1. NbWSiC<sub>3</sub> [#156], -0.8% (10-10) biaxial strain: GGA-PBEsol calculated E<sub>gap</sub> 0.00 eV
2. Cs<sub>2</sub>BaCd<sub>2</sub>Se<sub>4</sub> (cesium barium cadmium selenide) [#12], uniaxial strain ∥ [100]: +1.2%: r2SCAN meta-GGA calculated E<sub>gap</sub> 1.91 eV
3. normal spinel MgAl<sub>2</sub>O<sub>4</sub>, uniaxial strain ∥ [111]: -3%: HSE06 hybrid DFT calculated E<sub>gap</sub> 7.18 eV
4. CsSrH<sub>2</sub>F [#123], +2% (001) biaxial strain: MN15 calculated E<sub>gap</sub> 5.15 eV
5. BaSbO3 [R-3]: r2SCAN meta-GGA calculated E<sub>gap</sub> 1.05 eV; vs lab value: BaSbO3 (breathing-distorted cubic perovskite, Fm-3m): smallest direct gap 2.54 eV (powder, 300 K, diffuse reflectance spectroscopy)
6. BaSi<sub>2</sub> (barium silicide) [#191], -3% (11-20) biaxial strain: DFT-LDA calculated E<sub>gap</sub> 0.00 eV; vs lab value: unstrained BaSi2 (phase not stated): band gap 1.3 eV (approximate value)
7. Ge<sub>7</sub>SSe<sub>5</sub>Te [#160]: GGA-PBEsol calculated E<sub>gap</sub> 0.30 eV
8. NiPd3Si8 [Pm-3m]: OFR2 calculated E<sub>gap</sub> 0.00 eV
9. RhPt5 [C2/m], +2.4% uniaxial strain along [100]: r2SCAN meta-GGA calculated E<sub>gap</sub> 0.00 eV
10. TaAsP [#129]: HSE06 hybrid DFT calculated E<sub>gap</sub> 0.00 eV
11. Zr<sub>2</sub>TiNbN<sub>4</sub> (zirconium titanium niobium nitride) [#156]: r2SCAN meta-GGA calculated E<sub>gap</sub> 0.00 eV
12. GaAl<sub>2</sub>BP<sub>4</sub> [#25]: RS-DDH calculated E<sub>gap</sub> 1.59 eV
13. Li<sub>10</sub>N<sub>3</sub>Br [#187], (0001)-plane biaxial strain: +2%, cell clamped out of plane: PBEsol+D3(BJ) calculated E<sub>gap</sub> 1.37 eV
14. TaAu3Zn2 [P4/mmm], on the lattice of TaCu3Zn2: WC calculated E<sub>gap</sub> 0.00 eV
15. SnSiGe2 [R3m], at 2 GPa: HSE12 calculated E<sub>gap</sub> 0.60 eV
16. brookite (TiO<sub>2</sub>), uniaxial strain ∥ [001]: +1.6%: r2SCAN+D3(BJ)-ATM calculated E<sub>gap</sub> 2.75 eV; vs lab value: unstrained TiO2 (brookite, Pbca): band gap 3.2 eV (direct)
17. MgCd<sub>2</sub>ZnSTe<sub>3</sub> [#38]: r2SCAN meta-GGA calculated E<sub>gap</sub> 0.79 eV
18. ordered PbS<sub>0.5</sub>Se<sub>0.5</sub> [#166]: r2SCANh calculated E<sub>gap</sub> 1.03 eV; vs lab value: PbS0.5Se0.5 (alloy, Fm-3m): band gap 0.33 eV (300 K)
19. NbNi intermetallic [#51]: HSE06 hybrid DFT calculated E<sub>gap</sub> 0.00 eV
20. BaPtZnIn intermetallic [#160], +1.5% strain along [0001], no Poisson relaxation: HSE12s+SOC calculated E<sub>gap</sub> 0.00 eV
21. AgCuSn2 [P4/mmm]: WC calculated E<sub>gap</sub> 0.00 eV
22. TiSnO<sub>4</sub> (titanium tin oxide) [#65], constrained to the HfSnO<sub>4</sub> lattice: GLLB-SC calculated E<sub>gap</sub> 3.38 eV
23. InGa3As3Sb [P3m1]: PBE0 calculated E<sub>gap</sub> 0.79 eV
24. otavite (CdCO<sub>3</sub>) [#167], at 4.5 GPa: GGA-PBEsol calculated E<sub>gap</sub> 2.98 eV